DFT results

1. marcasite-type FeP2 (Pnnm): HSEsol (remark: doubtful: the k-points may have missed a band edge, or a crossing of bands) theoretical energy gap 1.6 eV [measured: band gap 0.4 eV (C18)]
2. GaAlN2 (P3m1), -1% (11-20) biaxial strain: DFT-PBEsol theoretical minimum direct band gap 2.882 eV
3. tetragonal GeO2, -1.2% (001) biaxial strain: hybrid DFT (HSE06) theoretical minimum direct band gap 3.697 eV [measured: unstrained GeO2 (rutile, P42/mnm): band gap 4.6 eV (single crystal, spectroscopic ellipsometry)]
4. D022 NbPd3: DFT-PBEsol near-Fermi-level density of states (DOS, window half-width ≈ 0.2 eV) 0.465 states/eV per atom, Fermi velocity averaged over the Fermi surface 4.591 10⁵ m/s, direction-averaged Drude plasma frequency 4.476 eV, in-plane Drude plasma frequency 4.823 eV, c-axis unscreened plasma energy 3.686 eV, mean ρ_0 × λ over crystal directions 13.13 10⁻¹⁶ Ω m²